crystal	symmetry	system	measured	theory	computed bandgap energy [eV]
rhombohedral Li$_{2}$HfWS$_{6}$	R3	-	-	HSE06@PBE	1.45
rhombohedral PbZnSeTe	R3m	constrained to the PbSnSeTe lattice	-	r²SCAN	0.82
monoclinic ordered Ga$_{0.25}$Al$_{0.75}$N	Pm	-	Ga0.25Al0.75N (alloy, wurtzite, P63mc): band gap 5.25 eV (film, 300 K, deep-UV photoluminescence)	HSE06@PBE	4.71
rhombohedral ordered Sn$_{0.5}$Ge$_{2.5}$N$_{4}$	R$\bar{3}$m	-	-	HSE06@PBE	2.78